DFT results

Formula	Symmetry	System	Method	Calculated bandgap [eV]	measured
ScPdP	Pnma	(001) surface, 3.7 Å film	HISS	0.4	-
As3Se4	#166	2D sheet, 2-layer stack	HSE06+D3(BJ)	0.0	-
Cd5S2SeTe2	#8	-	LDA	0.2	-
BeHg4Se3TeS	C2	-	B1WC	0.4	-
BaAgSi (11-20)	#194	10.9-Å-thick slab	HISS	0.0	-
Li2CaI4	C2/m	(110) surface, 13.0 Å film	HSE06	5.0	-
La2SnSe5 (100)	#55	8.1-Å-thick slab	GGA-PBEsol	0.5	bulk La2SnSe5 (phase not stated): optical gap 1.65 eV
NbIr3	#166	-	HSE06	0.0	-
Pd2Ge (101)	#139	13.3-Å-thick slab	sX-LDA	0.0	-
NiSnBi (11-20)	#166	8.5-Å-thick slab	GGA-PBEsol	0.0	-
MoVSe4	Pmma	-	GGA-PBEsol	0.0	-
AgCu9	P4/mmm	-	HSEsol	0.0	-
Ta6VFe	I4/mmm	(100) surface, 4.5 Å film	GAM	0.0	-
LaRhNiAl2 (100)	#129	6.4-Å-thick slab	HSEsol	0.0	-
LaCu3	#194	-	HSE06	0.0	-
YbZnSn (10-10)	#186	8.0-Å-thick slab	r²SCAN	0.0	bulk YbZnSn (P63mc): band gap 0 eV (metallic, no gap)